First-principles data

formula, space group, case, method, remark, result, measured
monoclinic CrV2Te4, C2/m, -, optPBE-vdW, doubtful: it includes the strain energy of another functional's geometry, formation enthalpy -0.18 eV/atom, -
tetragonal SrMnBi2, I-4m2, at 6 GPa, N12, -, maximum spin magnetic moment on a single atom 3.213 Bohr magnetons, "SrMnBi2 (I4/mmm) at ambient pressure: ordered moment 3.75 μB (single crystal, for Mn, 10 K, single-crystal neutron diffraction)"
tetragonal HfZrPt2Pd4, P4/mmm, (110)-plane biaxial strain: +1.6%, r2SCAN, -, theoretical band gap 0.00 eV, -
monoclinic GeSi8C, Cm, -, GFN1-xTB (tight binding), -, cell volume per atom 19.6 Å^3/atom, -
tetragonal Na2HI, P4/mmm, -, PBEsol+D3, without LO-TO splitting, highest optical phonon frequency at Γ 341 cm⁻¹, -
monoclinic Co6Ru, C2/m, -, PBEsol, -, theoretical band gap 0.00 eV, -
tetragonal Ti8Fe6IrPt, I4/mmm, "biaxially strained by -3% in the (110) plane, cell otherwise fixed", r2SCAN, -, theoretical band gap 0.00 eV, -
orthorhombic V4O9, Pnma, +0.5% [010] uniaxial strain, r2SCAN, -, spin polarization near the Fermi level 92.89 %; maximum spin magnetic moment on a single atom 0.992 Bohr magnetons; E(ε) − E(0) 0.247 meV/atom; uniaxial stress (tension positive) 1.423 GPa, -
TiMo5, Cmmm, -, HSEsol+SOC, -, cell volume per atom 15.1 Å^3/atom, -
hexagonal SrMg6Zn4, P-6m2, -, OFR2, -, formation enthalpy -0.13 eV/atom, -
tetragonal B2CSe, I-42d, same cell size and shape as B2CS, HSE06, -, theoretical band gap 1.51 eV, -
monoclinic FeCo3Pt, P2_1/m, -, r2SCAN, -, theoretical band gap 0.00 eV, -